Calculated properties

MgCdGe2P4 (space group I-4) by vdW-DF-cx => V/N 22.9 Å³/atom
ferrite (iron), (110) surface plane, thickness t = 6.0 Å by BLYP => theoretical Eg 0.00 eV; vs measured: bulk Fe (Im-3m): band gap 0 eV (a metal, no gap)
MnBi (space group P63/mmc), (10-10) surface, 3.7 Å film by GGA-PBEsol (remark: doubtful) => electron spin polarization in an energy window around EF -49.09 %
NiIr2RuSi8 (space group No. 47) by PET-OMat-S (machine-learned potential) => V/N 15.0 Å³/atom
HgCd3S2Se2 (space group No. 8) by GGA-PBE => lowest optical-branch frequency at the BZ center (negative for an imaginary mode) 25.51 cm⁻¹
(110)-oriented SnSSe surface (space group No. 109), thickness t = 5.3 Å by GGA-PBEsol => average nearest-neighbor distance 2.514 Å, slab thickness between the outermost nuclei 3.154 Å, minimum nearest-neighbour distance 2.448 Å
WPt (space group Pmma), (001) surface, 19.9 Å film by rev-vdW-DF2 => average DOS within approximately ±0.2 eV of the Fermi level 0.717 states/eV per atom
PbTiNb2Sr4O12 (space group No. 123) by GGA-PBE => average DOS within approximately ±0.4 eV of the Fermi level 0.114 states/eV per atom
WMo3S3Te5 (space group P1), Cl substituting for S (site 3 of 3), 1 in 6 by TPSS (remark: doubtful: it includes the strain energy of another functional's geometry) => ΔE_sub 1.06 eV
Al3B2P2As3 (space group R3m), Si substituting for P (next to 1 B), 1 in 6 by GGA-PBE => ΔE_sub 2.18 eV
NbTiO4 (space group No. 7) by GGA-PBEsol => ΔEf -2.86 eV per atom
In4GaP4As (space group Cm), (010) surface, 6.2 Å film by PET-OMat-S+D3(BJ) (machine-learned potential) => surface formation energy 0.82 J/m²
HfTiTe4, neutral Hf vacancy in a sheet, 36-atom cell, from the pure elements by r²SCAN+D3(BJ) (remark: doubtful: it includes the strain energy of another functional's geometry) => defect formation enthalpy ΔHf 4.36 eV
Sn2S3Te (space group No. 46), Bi at the Sn position (Bi_Sn) (next to 4 S and 2 Te), x_Bi = 25% by rev-vdW-DF2 => average DOS within approximately ±0.4 eV of the Fermi level 0.286 states/eV per atom
molybdenum phosphide (space group No. 187) by GGA-PBEsol => average DOS within approximately ±0.2 eV of the Fermi level 0.406 states/eV per atom, mean Fermi speed 6.026 10⁵ m/s
LiNaGe2Si2N6 (space group No. 8), C at the N position (C_N) (next to 2 Ge), x_C = 5.56% by PBE+D3 => total magnetic moment per cell 1 Bohr magnetons, max. atomic spin moment ms 0.724 Bohr magnetons
InBP2 (space group No. 160) by PET-MAD-S 1.6 (machine-learned potential) (remark: without LO-TO splitting) => highest-frequency Γ mode without LO–TO splitting 718 cm⁻¹
tantalum diselenide, 2D sheet by r²SCAN => vacuum work function 5.53 eV
KMo2AgC2 (space group P-6m2), neutral Ag interstitial, 24-atom cell by DFT-LDA (remark: doubtful: the average over energy may be far from the value at the Fermi level itself, and can even change the other way) => average DOS within approximately ±0.4 eV of the Fermi level 0.520 states/eV per atom
silica, (0001)-oriented film, slab thickness of about 7 Å by HSE06@PBE => ionization potential 9.89 eV
(100)-oriented FeB-type titanium monosilicide surface, thickness t = 13.1 Å by GGA-PBE => vacuum work function 2.94 eV
(101)-oriented SnHfO4 surface (space group No. 141), thickness t = 9.7 Å by vdW-DF-cx => E_vac − E_CBM 4.58 eV
(11-20)-oriented BAlP2 surface (space group No. 160), thickness t = 3.5 Å by GGA-PBE => theoretical Eg 1.60 eV
Mo4GaS8 (space group F-43m) by GGA-PBEsol => lattice parameter along the a axis 9.665 Å, density ρ 5.223 g/cm3, average nearest-neighbor distance 2.315 Å, minimum nearest-neighbour distance 2.282 Å; vs measured: a = 9.74 Å (diffraction)